DFT results

Ca₂TiSnO₆ [#25] by GGA-PBE -> a 3.952 Å, b-axis lattice constant 7.863 Å, unit-cell edge length c 4.206 Å, density 4.355 g/cm3, mean nearest-neighbour distance 2.026 Å
WGeSi [P4mm] by GGA-PBEsol -> a 3.254 Å, unit-cell edge length c 16.03 Å, density 11.14 g/cm3, mean nearest-neighbour distance 2.617 Å
Mo₄S₃Se₄Te [#8], uniaxial strain ε = -1.6% along [010] by r2SCAN+D3(BJ) -> a 26.61 Å, b-axis lattice constant 3.226 Å, unit-cell edge length c 5.693 Å, density 6.423 g/cm3, mean nearest-neighbour distance 2.465 Å, distance from selenium to the closest atom in its first coordination shell 2.512 Å
Na₄Li₃Mn₅O₁₂ [#12] by PBE+U -> a 5.210 Å, b-axis lattice constant 9.085 Å, unit-cell edge length c 10.61 Å, β angle of the conventional unit cell 101.4 degrees
AgBiV₄O₁₂ [#2], uniaxial strain ε = +1.5% along [010] by GGA-PBE -> a 5.675 Å, b-axis lattice constant 7.396 Å, unit-cell edge length c 7.247 Å, density 4.180 g/cm3, mean nearest-neighbour distance 1.796 Å, distance from vanadium to the closest atom in its first coordination shell 1.630 Å
Cs₂SiP₂ [#72], uniaxial strain ε = -0.5% along [010] by GGA-PBEsol -> a 7.396 Å, b-axis lattice constant 14.00 Å, unit-cell edge length c 6.144 Å, density 3.715 g/cm3, mean nearest-neighbour distance 2.746 Å, distance from silicon to the closest atom in its first coordination shell 2.280 Å [experiment: Cs2SiP2 (Ibam): a = 7.462, b = 14.127, c = 6.196 Å (diffraction, on the paper's own axes)]
In₂GaAlN₄ [#156] by GGA-PBEsol -> a 3.335 Å, unit-cell edge length c 10.93 Å, density 6.034 g/cm3, mean nearest-neighbour distance 1.993 Å, distance from indium to the closest atom in its first coordination shell 2.098 Å, maximum distance from In to its first-shell neighbors 2.175 Å
HfTiSi₂C₄ [#156], -1.5% (0001) biaxial strain by GGA-PBE -> a 3.207 Å, unit-cell edge length c 11.06 Å, density 5.572 g/cm3, mean nearest-neighbour distance 1.953 Å, distance from silicon to the closest atom in its first coordination shell 1.906 Å, maximum distance from Si to its first-shell neighbors 1.942 Å